Simulation summary

Compound	Symmetry	Case	Method	Result	measured
BaHfSe6	-	sheet	DFT-PBEsol	a 3.882 Å; mean nearest-neighbour (NN) spacing 2.796 Å; thickness between the outermost atoms 9.082 Å; mean Ba–neighbor distance (9 nearest neighbors) 3.273 Å	-
WSeS	P-3m1	-	PBE+D3(BJ)	a 3.214 Å; c 24.94 Å	-
Ti4Co7Ge6	Im-3m	-	DFT (LDA)	a 7.487 Å	-
B2 iron rhodium	Pm-3m	Mn replacing Fe, with 6.25% manganese	DFT-PBE	a 3.016 Å; average bond length at the dopant site (8 nearest neighbors) 2.635 Å; ΔV_atom/V_atom 0.407 %	-
diamond cubic elemental silicon	Fd-3m	-	DFT-PBE	a 5.470 Å	a = 5.428 Å (diamond, 298 K)
BaTe (barium monotelluride)	-	(110) film, film thickness ~10 Å	DFT-PBEsol	a 4.917 Å; b-axis lattice constant 6.954 Å; mean nearest-neighbour (NN) spacing 3.353 Å; thickness between the outermost atoms 7.330 Å	-
KTaO3	Amm2	-	DFT-PBE	a 4.019 Å; b-axis lattice constant 5.703 Å; c 5.707 Å; ρ_calc 6.805 g/cc; mean nearest-neighbour (NN) spacing 2.135 Å; mean Ta–neighbor distance (6 nearest neighbors) 2.016 Å	KTaO3 (cubic perovskite, Pm-3m): density = 7.022 g/cm³ (calculated from crystal structure)
layered LiCoO2	R-3m	-	DFT (r2SCAN)	a 2.809 Å; c 13.95 Å	a = 2.816, c = 14.053 Å (layered rhombohedral, hexagonal setting, powder XRD)
wurtzite zinc(II) oxide	-	Cl replacing O, 1 in every 18 substituted	DFT-PBE	a 3.315 Å; c 5.377 Å; average bond length at the dopant site (4 nearest neighbors) 2.428 Å; ΔV_atom/V_atom 3.790 %	-
Bi3SbSeTe5	Cm	-	DFT-PBEsol	a 20.19 Å; b-axis lattice constant 4.306 Å; c 7.470 Å; ρ_calc 7.549 g/cc; mean nearest-neighbour (NN) spacing 3.008 Å; conventional unit cell angle β 96.80 degrees	-
InBNP	P3m1	Sn replacing P, with 11.1% tin	DFT-PBEsol	a 3.359 Å; c 5.740 Å; average bond length at the dopant site (3 nearest neighbors) 2.288 Å; ΔV_atom/V_atom 2.258 %	-
L11 NiCu	-	-	DFT-PBEsol	a 2.470 Å; c 12.20 Å; ρ_calc 9.448 g/cc; mean nearest-neighbour (NN) spacing 2.470 Å; minimum interatomic distance 2.470 Å	-
Si3C	P3m1	N replacing C, 1 in every 9 substituted	DFT-PBEsol	a 3.377 Å; c 5.880 Å; average bond length at the dopant site (4 nearest neighbors) 2.013 Å; ΔV_atom/V_atom 0.107 %	-
SiO2 (silicon dioxide)	P1	B replacing Si (site 4 of 4), 1 in every 8 substituted	DFT-PBE	a 4.940 Å; b-axis lattice constant 6.943 Å; c 6.979 Å; average bond length at the dopant site (4 nearest neighbors) 1.481 Å; ΔV_atom/V_atom -3.158 %	-
Au3Ag3In2	P2	-	DFT (r2SCAN)	a 3.104 Å; b-axis lattice constant 7.868 Å; c 6.131 Å	-
InGaPAs	R3m	-	DFT-PBE	a 4.137 Å; c 40.68 Å	-
Ti3Pt2NiGe3	I-4m2	-	DFT-PBE	a 4.144 Å; c 17.83 Å; ρ_calc 8.786 g/cc; mean nearest-neighbour (NN) spacing 2.529 Å; minimum interatomic distance 2.488 Å	-
ZrTaSe4	-	sheet	DFT-PBE	a 3.630 Å; b-axis lattice constant 6.317 Å; mean nearest-neighbour (NN) spacing 2.632 Å; thickness between the outermost atoms 3.278 Å; mean Zr–neighbor distance (6 nearest neighbors) 2.692 Å	-
Ca2AsBr	P3m1	-	DFT-PBEsol	a 4.344 Å; c 7.537 Å; ρ_calc 3.168 g/cc; mean nearest-neighbour (NN) spacing 2.879 Å; mean Br–neighbor distance (4 nearest neighbors) 3.026 Å	-
Mo4S7Se	Pm	Re replacing Mo (site 3 of 4), 1 in every 8 substituted	PBE+D3(BJ)	a 5.473 Å; b-axis lattice constant 3.161 Å; c 12.13 Å; average bond length at the dopant site (6 nearest neighbors) 2.392 Å; ΔV_atom/V_atom -0.651 %	-
Ga3Al2N5	I-4m2	Pb substituting for Ga (site 2 of 2), 1 in 15	DFT-PBE	a 3.203 Å; c 22.57 Å; average bond length at the dopant site (4 nearest neighbors) 2.255 Å; ΔV_atom/V_atom 2.373 %	-
Ga5AlAs6	Cm	-	DFT-PBE	a 7.057 Å; b-axis lattice constant 12.22 Å; c 7.056 Å; ρ_calc 4.775 g/cc; mean nearest-neighbour (NN) spacing 2.491 Å; conventional unit cell angle β 109.5 degrees	-
FeCl3	-	Zr substituting for Fe in a sheet, 1 in 8	DFT-PBE	a 6.241 Å; thickness between the outermost atoms 2.857 Å; average bond length at the dopant site (6 nearest neighbors) 2.483 Å; per-atom area change ΔA/A0 1.526 %	-
hexagonal cadmium(II) sulfide	-	As replacing S, -0.8% equibiaxial strain parallel to (0001), As doping level 5.56%	DFT-PBE	a 4.167 Å; c 6.937 Å; average bond length at the dopant site (4 nearest neighbors) 2.621 Å; ΔV_atom/V_atom 0.788 %	-
TaNbCTe	Imm2	-	DFT-PBE	a 3.198 Å; b-axis lattice constant 3.322 Å; c 12.50 Å; ρ_calc 10.35 g/cc; mean nearest-neighbour (NN) spacing 2.446 Å; minimum interatomic distance 2.306 Å	-
InAl3As4	R3m	-	DFT-PBE	a 4.131 Å; c 40.54 Å	-
RbCdCl3 (rubidium cadmium trichloride)	Pm-3m	-	DFT (LDA)	a 5.091 Å; ρ_calc 3.829 g/cc; mean nearest-neighbour (NN) spacing 2.756 Å; mean Cd–neighbor distance (6 nearest neighbors) 2.545 Å	-
Mg5In	P-62m	-	DFT-PBE	a 5.556 Å; c 5.153 Å	-
InCrO2Cl2	Pmm2	Zn replacing Cr, 1 in every 4 substituted	rev-vdW-DF2	a 3.416 Å; b-axis lattice constant 3.908 Å; c 8.012 Å; average bond length at the dopant site (4 nearest neighbors) 2.260 Å; ΔV_atom/V_atom 0.598 %	-
InAlSb2	P-4m2	Se replacing Sb, 1 in every 16 substituted	DFT-PBE	a 4.535 Å; c 6.452 Å; average bond length at the dopant site (4 nearest neighbors) 2.744 Å; ΔV_atom/V_atom 0.190 %	-
FeCoB2	Pmn2_1	-	DFT-PBEsol	a 2.985 Å; b-axis lattice constant 5.212 Å; c 3.920 Å; ρ_calc 7.427 g/cc; mean nearest-neighbour (NN) spacing 1.950 Å; minimum interatomic distance 1.812 Å	-
LaPdRuSn2	I-4m2	-	DFT-PBE	a 4.462 Å; c 11.48 Å; ρ_calc 8.479 g/cc; mean nearest-neighbour (NN) spacing 2.808 Å; minimum interatomic distance 2.641 Å	-